{"formula": "CaAg", "sg": "Cmcm", "xc": "PBE+D3(BJ)", "remark": "doubtful", "Fermi velocity averaged over the Fermi surface [10⁵ m/s]": 5.426}
{"formula": "AgInSn", "sg": "Amm2", "xc": "PBEsol", "Fermi velocity averaged over the Fermi surface [10⁵ m/s]": 11.09}
{"formula": "BaHfO2", "sg": "#160", "xc": "WC", "Fermi velocity averaged over the Fermi surface [10⁵ m/s]": 1.977}
{"formula": "AgNiPCl", "sg": "R3m", "case": "on the lattice of AgNiPBr", "xc": "WC", "Fermi velocity averaged over the Fermi surface [10⁵ m/s]": 2.261}
{"formula": "Ag", "sg": "Fm-3m", "xc": "PBEsol", "Fermi velocity averaged over the Fermi surface [10⁵ m/s]": 13.84, "Hill-averaged shear modulus GH [GPa]": 34.01, "E_Hill [GPa]": 92.92, "elastic stiffness c11 [GPa]": 135.9, "elastic stiffness c12 [GPa]": 105.3, "elastic stiffness c44 [GPa]": 57.59, "lab value": "shear modulus = 27 GPa (approximate), Young's modulus = 83 GPa (polycrystal, annealed, commercial purity), C11 = 124 GPa (single crystal, 300 K), C12 = 93.67 GPa (300 K, adiabatic), C44 = 45.4 GPa (fcc, single crystal, 298 K, adiabatic)"}
{"formula": "YPb3", "sg": "#221", "xc": "PBEsol", "remark": "doubtful", "Fermi velocity averaged over the Fermi surface [10⁵ m/s]": 6.124}
{"formula": "MnFeTe2", "sg": "#164", "case": "ε_[0001] = -1%, uniaxial", "xc": "PBE", "Fermi velocity averaged over the Fermi surface [10⁵ m/s]": 3.693, "largest local spin magnetic moment μ_spin [μB]": 3.498}
{"formula": "SnCdSe2", "sg": "#123", "case": "ε_[001] = -2.4%, uniaxial", "xc": "r2SCAN", "remark": "doubtful", "Fermi velocity averaged over the Fermi surface [10⁵ m/s]": 7.322}
{"formula": "zirconium(III) nitride", "sg": "#194", "xc": "PBE", "remark": "doubtful", "Fermi velocity averaged over the Fermi surface [10⁵ m/s]": 4.622}
{"formula": "CuGaO2", "sg": "I4mm", "case": "at 4 GPa", "xc": "LDA", "Fermi velocity averaged over the Fermi surface [10⁵ m/s]": 3.923}
{"formula": "Ti2SiGe", "sg": "#187", "case": "-0.8% (0001) biaxial strain", "xc": "optB88-vdW", "Fermi velocity averaged over the Fermi surface [10⁵ m/s]": 3.125, "mean biaxial stress (tension positive) [GPa]": -0.905}
{"formula": "InGaNSb", "sg": "#160", "xc": "PBE+D3(BJ)", "remark": "doubtful", "Fermi velocity averaged over the Fermi surface [10⁵ m/s]": 3.978}
{"formula": "Ta2ZnSn", "sg": "#47", "case": "biaxially strained by +1.6% in the (001) plane, cell otherwise fixed", "xc": "PBE", "remark": "doubtful", "Fermi velocity averaged over the Fermi surface [10⁵ m/s]": 4.311}
{"formula": "NiAl2", "sg": "#164", "case": "ε_[0001] = -1.6%, uniaxial", "xc": "optB88-vdW", "remark": "doubtful", "Fermi velocity averaged over the Fermi surface [10⁵ m/s]": 5.939}
{"formula": "HfNbSi2", "sg": "#65", "xc": "PBEsol", "remark": "doubtful", "Fermi velocity averaged over the Fermi surface [10⁵ m/s]": 4.737}
{"formula": "L10 AuCu", "xc": "MS2", "remark": "doubtful", "Fermi velocity averaged over the Fermi surface [10⁵ m/s]": 9.394}
{"formula": "Cd2Bi", "sg": "#191", "xc": "LDA", "Fermi velocity averaged over the Fermi surface [10⁵ m/s]": 8.311}
{"formula": "L12 PtCu3", "xc": "LAK", "remark": "doubtful", "Fermi velocity averaged over the Fermi surface [10⁵ m/s]": 6.682}
{"formula": "TlAlBi2", "sg": "#123", "xc": "PBEsol", "remark": "doubtful", "Fermi velocity averaged over the Fermi surface [10⁵ m/s]": 6.115}
{"formula": "HgZrNSb", "sg": "P3m1", "case": "on the lattice of HgTiNSb", "xc": "PBEsol+SOC", "Fermi velocity averaged over the Fermi surface [10⁵ m/s]": 2.705}
{"formula": "Al2PSb", "sg": "#166", "xc": "PBEsol", "remark": "doubtful", "Fermi velocity averaged over the Fermi surface [10⁵ m/s]": 10.35}
{"formula": "AuAlOSe", "sg": "#25", "xc": "LDA", "Fermi velocity averaged over the Fermi surface [10⁵ m/s]": 5.568}
{"formula": "NiCu", "sg": "Cmmm", "xc": "PBE", "Fermi velocity averaged over the Fermi surface [10⁵ m/s]": 3.347}
{"formula": "L12 Ag3In", "xc": "r2SCAN", "remark": "doubtful", "Fermi velocity averaged over the Fermi surface [10⁵ m/s]": 13.05}
{"formula": "HfTiGe2", "sg": "Cmmm", "case": "on the lattice of HfTiSi2", "xc": "PBE", "remark": "doubtful", "Fermi velocity averaged over the Fermi surface [10⁵ m/s]": 3.716}
{"formula": "LiRhPtBi", "sg": "F-43m", "xc": "WC", "Fermi velocity averaged over the Fermi surface [10⁵ m/s]": 2.837}
{"formula": "Mo3Ni", "sg": "#221", "case": "in the Fe3Ni lattice", "xc": "SCAN", "Fermi velocity averaged over the Fermi surface [10⁵ m/s]": 8.137, "largest local spin magnetic moment μ_spin [μB]": 0.000}
{"formula": "mercury(II) telluride", "sg": "#194", "xc": "PBE+D3(BJ)", "Fermi velocity averaged over the Fermi surface [10⁵ m/s]": 2.529}
{"formula": "CaPd", "sg": "#221", "case": "in the CaHg lattice", "xc": "r2SCAN", "remark": "doubtful", "Fermi velocity averaged over the Fermi surface [10⁵ m/s]": 7.221}
{"formula": "PbZrCSe", "sg": "#160", "xc": "rev-vdW-DF2", "Fermi velocity averaged over the Fermi surface [10⁵ m/s]": 2.530}
{"formula": "IrPt2", "sg": "#71", "case": "+3% (001) biaxial strain", "xc": "WC", "Fermi velocity averaged over the Fermi surface [10⁵ m/s]": 3.345}
{"formula": "manganese germanium nitride", "sg": "#156", "case": "+2% (0001) biaxial strain", "xc": "PBE", "remark": "not the ground state", "Fermi velocity averaged over the Fermi surface [10⁵ m/s]": 2.772, "largest local spin magnetic moment μ_spin [μB]": 2.987, "mean biaxial stress (tension positive) [GPa]": 0.523, "lab value": "unstrained MnGeN2 (Pna21): ordered moment = 3.5 μB (for Mn, 298 K)"}